Within LAK, α-caesium chloride (Pm3̄m, #221) is found to have a formation enthalpy of -2.34 eV atom⁻¹. As measured, it has a formation enthalpy of -104 kcal/mol.

Within r2SCAN+rVV10, marcasite FeTe2 (Pnnm) is found to have a net spin moment of 0.00 μ_B/atom.

Within AM05, K2Cd(CN)4 (Fd-3m) is found to have a polycrystalline shear modulus G of 3.64 GPa, an aggregate Young's modulus of 10.0 GPa, a Poisson's ratio of a randomly oriented polycrystal of 0.377, an elastic constant C11 of 19.5 GPa, an elastic constant C12 of 10.7 GPa and an elastic constant C13 of 10.7 GPa.

Li2GeO3 (Cmc21) was studied in PBE+D3 (remark: the highest of several in any direction), where its LO phonon frequency at Γ equals 871 cm^-1.

fluorite-type lutetium dihydride (Fm3̄m, #225) was studied in revPBE, where its formation enthalpy equals -0.57 eV atom⁻¹. In the lab, it shows a formation enthalpy of -49.5 kcal/mol (from dissociation pressures).

Within SCAN, cubic zirconium tungstate (P2₁3, #198) is found to have a lattice parameter along the a axis of 9.187 Å. As measured, ZrW2O8 (P213) has a = 9.155 Å (diffraction).

yttrium vanadate (I4₁/amd, #141) was studied in r2SCAN (remark: the highest polar mode's), where its zone-center TO phonon frequency equals 822 cm^-1.

Within optB88-vdW, europium diselenide (I4/mcm, #140) is found to have an average volume per atom of 25.9 Å³/atom.

Within RPBE, α-titanium carbosilicide is found to have a bulk modulus B0 of 175 GPa. Experiment gives Ti3SiC2 (P63/mmc) a bulk modulus of 206 GPa (MAX phase).

Within vdW-DF-cx, ε-iron monosilicide is found to have a polycrystalline shear modulus G of 150 GPa, an aggregate Young's modulus of 369 GPa, a Poisson's ratio of a randomly oriented polycrystal of 0.233, an elastic constant C11 of 408 GPa, an elastic constant C12 of 142 GPa and an elastic constant C13 of 142 GPa. Measurements on it find a shear modulus of 116.5 GPa (ultrasonic interferometry with synchrotron X-rays), a Young's modulus of 310 GPa, a C11 of 316.7 GPa (single crystal, 300 K) and a C12 of 112.9 GPa (single crystal, 292.8 K, ultrasonic pulse-echo).

Within r2SCAN+D4, tetragonal Na3SbS4 (P-421c) (remark: without LO-TO splitting) is found to have a maximum zone-center phonon frequency (no LO-TO splitting) of 394 cm^-1.

Within PBE+D3, scheelite-type barium tungsten oxide (I4₁/a, #88) is found to have a static relative permittivity of 9.3. When it is measured, the static permittivity is 8.1 (scheelite, ceramic, microwave frequency).

Hf₂Au (I4/mmm, #139) was studied in HSE06, where its average volume per atom equals 20.5 Å³/atom. In the lab, it shows a volume of 20.19 Å³/atom (diffraction).

Within r2SCANh, marcasite-type ruthenium diphosphide (Pnnm, #58) is found to have a lattice parameter along the a axis of 5.101 Å, a cell length b of 5.888 Å and a cell length c of 2.880 Å. Experiment gives it a = 5.117, b = 5.891, c = 2.871 Å (diffraction, on the paper's own axes).

barium pentatitanate (P2₁/c, #14) was studied in r2SCAN+D3 (remark: of the electrons alone, at long wavelengths), where its index of refraction equals 2.33 and its Δn equals 0.0713.

Na₂Ga₂GeS₆ (Fdd2, #43) (on the r2SCAN structure) was studied in G₀W₀@HSE06, where its computed minimum direct band gap equals 4.73 eV. Measurements on it find a band gap of 3.29 eV (orthorhombic).

cubic perovskite barium zirconium oxide was studied in vdW-DF2, where its lattice parameter along the a axis equals 4.291 Å. In experiments on it, a = 4.191 Å (cubic perovskite, 298 K, X-ray diffraction).

Within LAK, IrSi3 (P63mc) is found to have a formation enthalpy of 0.17 eV atom⁻¹.

Within vdW-DF2, Reuss's bound, as under hydrostatic pressure, Cd2SiO4 (Fddd) is found to have a bulk modulus B0 of 98 GPa. Experiment gives Cd2SiO4 (Fddd) a bulk modulus of 119.2 GPa (single crystal, 298 K, single-crystal X-ray diffraction in a diamond-anvil cell to 9.51 GPa).

elemental sodium (Im3̄m, #229) was studied in AM05, where its average volume per atom equals 37.3 Å³/atom. When it is measured, the volume is 37.98 Å³/atom (78 K, diffraction).

Within MS2, fluorapatite (pentacalcium fluoride triphosphate) is found to have a bulk modulus B0 of 92 GPa. In the lab, it shows a bulk modulus of 94 GPa (fluorapatite, mineral, ultrasonic).

normal spinel magnesium aluminium oxide (on the r2SCAN structure) was studied in G₀W₀@r2SCAN, where its computed energy gap equals 8.74 eV.

GdAg₂ (I4/mmm, #139) was studied in PBE, where its average volume per atom equals 22.4 Å³/atom. When it is measured, the volume is 21.84 Å³/atom (diffraction).

alpha-beryllium monoxide was studied in PBE0, where its bulk modulus B0 equals 228 GPa. Measurements on it find a bulk modulus of 220.1 GPa (adiabatic).